First-principles data

double perovskite CoNbO6Sr2 (Fm-3m)
functional: PET-OMat-S (machine-learned potential)
volume: 12 Å³ per atom

S3Ti (P21/m)
functional: HSE06+D3
volume: 18 Å³ per atom
measured: volume 18.12 Å³/atom (293 K, diffraction)

Ba3Ge4In2 (C2/m)
functional: PET-OMAD-S (machine-learned potential)
volume: 28 Å³ per atom

CaCl6Si (R-3)
functional: DFT-PBEsol
volume: 23 Å³ per atom

AgGa3PdRhY3 (P-6), [11-20] axis strained uniaxially by +0.75%
functional: DFT (r2SCAN)
volume: 20 Å³ per atom

AuC2Na (P4/mmm), +2% biaxial strain parallel to (001)
functional: PET-MAD-S 1.6 (machine-learned potential)
volume: 19 Å³ per atom

Al4GaN2P4Sb (Cm)
functional: hybrid DFT (HSE06)
volume: 18 Å³ per atom

Cd3Mg2SSeTe3 (C2221)
functional: DFT (r2SCAN)
volume: 31 Å³ per atom

Ag2Bi2CsRb3 (Pm)
functional: DFT-PBEsol
volume: 39 Å³ per atom

CdHgTe4Zn2 (Cm), +1% biaxial strain parallel to (001)
functional: Stillinger-Weber (force field)
volume: 31 Å³ per atom

Ga2IrTi5 (I4/mmm)
functional: DFT-PBEsol
volume: 15 Å³ per atom

stannite-type CuInMn2Se4 (I-42m), [110] axis strained uniaxially by -1%
functional: r²SCAN+rVV10
volume: 24 Å³ per atom

PbSe3SnZn (I4mm), at a pressure of 3 GPa
functional: hybrid DFT (HSE06)
volume: 25 Å³ per atom

HfO4Zr (Pmmm)
functional: DFT-PBEsol
volume: 13 Å³ per atom

Hf4RhZr (P4/mmm), [001] axis strained uniaxially by -1%
functional: DFT-PBEsol
volume: 20 Å³ per atom

O4PtSe (Cmcm), at a pressure of 7.5 GPa
functional: optB88-vdW
volume: 11 Å³ per atom

AlNaSe4Zn2 (P1)
functional: N12
volume: 24 Å³ per atom

pyrite-type O2Pb (Pa-3)
functional: DFT (LDA)
volume: 13 Å³ per atom
measured: O2Pb (P42/mnm): volume 13.87 Å³/atom (diffraction)

SrLa2Al2Ge4 (P1), P1 order
functional: DFT-PBEsol
volume: 23 Å³ per atom

SnSi3 (P-4m2)
functional: SCAN+rVV10
volume: 23 Å³ per atom

Fe3Si (Fm-3m), -3% uniaxial strain along [111]
functional: hybrid DFT (HSE06)
remark: doubtful
volume: 12 Å³ per atom
measured: unstrained Fe3Si (Fm-3m): volume 11.34 Å³/atom (diffraction)

Hf3MgN (Pm-3m)
functional: MS0
volume: 17 Å³ per atom

AgPt4Sb3Sr2 (P-4m2), [001] axis strained uniaxially by -4.5%
functional: OFR2
volume: 22 Å³ per atom

Ne (P63/mmc)
functional: r²SCAN+D3(BJ)
remark: doubtful: two programs disagree under rVV10
volume: 17 Å³ per atom